First-principles data

## Sr2Si5N8 in Pmn2_1, (001) face, terminated by Si over Sr, from the bulk band edges
HSE06 results
ionization potential: 3.99 eV

## La(H2PO2)3·H2O in P-1, (1-10) face, terminated by H over H2O, PO, 2 H, O, PO, H, LaP and 2 O
r²SCAN+rVV10 results
tensile surface stress averaged over directions: 0.2 N/m

## Ga4As3P in P-43m, (100) surface, ending in half a plane of As over 2 Ga
r2SCAN results
tensile surface stress averaged over directions: 0.9 N/m

## Sr4Mg3Ag in P4/mmm, (100) face, terminated by 4 Sr over Mg3Ag
r2SCAN results
work function: 2.76 eV

## aluminum nitride in P4_2/mnm, Mg incorporated on the Al sublattice (Mg_{Al})
r²SCAN with HSE06 band edges results
remark: further charges may be stable
emission width at 300 K (electron capture at charge 0): 0.58 eV

## osmium ditelluride in Pnnm, Os monovacancy (V_{Os})
r²SCAN with HSE06 band edges results
remark: further charges may be stable
zero phonon line (electron capture at charge 0): 0.63 eV
relaxation energy (electron capture at charge 0): 0.07 eV
emission peak if radiative (electron capture at charge 0): 0.57 eV
emission width at 300 K (electron capture at charge 0): 0.14 eV

## Ca3Si2P4 in P2_1/c, (010) face, terminated by Ca2P over P, from the bulk band edges
r2SCAN results
electron affinity: 3.27 eV

## Sr3Ga4O9 in P-1, interstitial Ga
r²SCAN with HSE06 band edges results
remark: further charges may be stable
zero phonon line (electron capture at charge +2): 2.40 eV
relaxation energy (electron capture at charge +2): 1.15 eV
mean phonon energy (electron capture at charge +2): 47 meV
lower bound on the Huang Rhys factor (electron capture at charge +2): 24.5
classical barrier to nonradiative capture (electron capture at charge +2): 0.34 eV
emission peak if radiative (electron capture at charge +2): 1.25 eV

## Sm2BiO2 in I4/mmm, (101) face, terminated by half a layer of Bi over O
r2SCAN results
tensile surface stress averaged over directions: 0.6 N/m

## cubic dysprosium oxide, Mg incorporated on the Dy sublattice (Mg_{Dy}), site at 0 0 0, multiplicity 8, Wyckoff letter a
r²SCAN with HSE06 band edges results
remark: further charges may be stable
emission width at 300 K (electron capture at charge 0): 0.67 eV

## Li3NbO4 in I-43m, interstitial Li
r²SCAN with HSE06 band edges results
remark: further charges may be stable
zero phonon line (hole capture at charge 0): 4.58 eV
relaxation energy (hole capture at charge 0): 1.05 eV
mean phonon energy (hole capture at charge 0): 74 meV
lower bound on the Huang Rhys factor (hole capture at charge 0): 14.3
classical barrier to nonradiative capture (hole capture at charge 0): 2.94 eV
emission peak if radiative (hole capture at charge 0): 3.52 eV

## ordered Ga0.75Al0.25Sb in P-43m, (100) face, terminated by half a layer of Ga over 2 Sb
r²SCAN+rVV10 results
outer atoms move out from slab middle (Ga): -1.33 Å

## NbSeCl3 in P2/c
r²SCAN+rVV10 with HSE06 band edges results
p type limit above valence band: -0.53 eV
n type limit below conduction band: 0.01 eV

## AgPdGaO4 in Imma, (101) surface, ending in half a plane of Ga over Ag
r2SCAN results
outer atoms move out from slab middle (Ga): -0.17 Å

## Ti8Al in I4/mmm, (110) face, terminated by 3 Ti over Ti2Al
r2SCAN results
outer atoms move out from slab middle (Ti): -0.11 Å

## chalcopyrite zinc tin nitride, (001) face, terminated by Sn (out of ZnSn) over 2 N
r2SCAN results
work function: 5.16 eV
lab value: ZnSnN2 (Pna21): work function 4.04 eV (film, (001) face, UPS)